Simulation summary

| compound | symmetry | method | mean atomic volume [Å³ per atom] | experiment |
|---|---|---|---|---|
| LiIBr2 | P4_2/m, #84 | r2SCAN+D4 | 36.5 | - |
| MgNb2H4 | R-3m, #166 | r²SCAN | 9.7 | - |
| RbNaTa2O6 | C2/m, #12 | r²SCAN | 15.2 | - |
| Mo6IrSi | Pm-3, #200 | r²SCAN | 15.0 | - |
| P2TeO7 | P2_1/c, #14 | r2SCAN+rVV10 | 13.5 | - |
| Ba(N3)2 | C2/m | HSE06 | 15.7 | - |
| Li15Mg6Cu15Sb4 | P-3m1, #164 | r²SCAN | 15.9 | - |
| Se2S | C2, #5 | rev-vdW-DF2 | 24.5 | - |
| Sr2HgUO6 | C2/m, #12 | r²SCAN | 17.0 | - |
| Sb2S3 | R-3m | r2SCAN+D4 | 24.5 | Sb2S3 (Pnma): volume = 24.37 Å³/atom (diffraction) |
| PtCuB | R3m, #160 | r2SCAN+rVV10 | 11.8 | - |
| IrTeCl | C2/m, #12 | r2SCAN+rVV10 | 23.6 | - |
| Na3LuSb2F12 | P3, #143 | r²SCAN | 12.8 | - |
| Cu2GeTe3 | Imm2, #44 | rev-vdW-DF2 | 27.1 | - |
| LiCdGa | P6/mmm, #191 | r²SCAN | 19.0 | - |
| KCu2F5 | Cmmm, #65 | r²SCAN | 12.8 | - |
| CsAsOF4 | P2_1/c, #14 | r2SCAN+rVV10 | 16.1 | - |
| Li3YI6 | C2, #5 | r2SCAN+rVV10 | 32.9 | - |
| TlTe2 | C2/c, #15 | r2SCAN+rVV10 | 36.8 | - |
| SrNi2P2 | I4/mmm, #139 | r²SCAN | 16.8 | - |
| SrAlSi | P63/mmc | r²SCAN | 25.0 | - |
| Mg3V2O8 | Cmce | r²SCAN | 11.0 | - |
| LuSn2 | Cmcm, #63 | r2SCAN+rVV10 | 24.6 | - |
| NbOBr2 | C2, #5 | rev-vdW-DF2 | 23.0 | - |